We ran DFT-PBEsol on Ni5AuZn6 (Pmmm) and found that its atomic volume is 12.1 Å³/atom.
When ZrS2 (P-3m1) (-1.5% equibiaxial strain in (0001)) is calculated with PET-OMat-S+D3(BJ) (machine-learned potential), the atomic volume is 21.3 Å³/atom.
We ran DFT (LDA) on SbSI (Pnma) (remark: doubtful) and found that its direction-averaged hole mass m_h (harmonic mean) is 0.504 mₑ.
We ran HSE06@PBE on ordered In0.5Ga0.5P (Cm) and found that its calculated band gap is 1.86 eV. As measured, In0.5Ga0.5P (alloy, F-43m) has a band gap of 1.85 eV (direct).
We ran DFT-PBE on TiRuIrAl (P4mm) (+3% [001] uniaxial strain, lateral dimensions fixed) and found that its uniaxial normal stress (compression negative) is 11.06 GPa.
We ran PET-OMat-S (machine-learned potential) on NbSi5C6 (P3m1) (-1.6% equibiaxial strain in (0001)) and found that its energy relative to the unstrained structure is 9.535 meV/atom and its mean in-plane normal stress in the tension-positive convention is -8.748 GPa.
We ran DFT-PBEsol on RhSn (P63/mmc) and found that its atomic volume is 18.8 Å³/atom. When RhSn (P213) is measured, the volume is 16.90 Å³/atom (diffraction).
We ran DFT-PBEsol on calcite-type GaBO3 (remark: without LO-TO splitting) and found that its maximum zone-center phonon frequency (no LO-TO splitting) is 1236 cm^-1.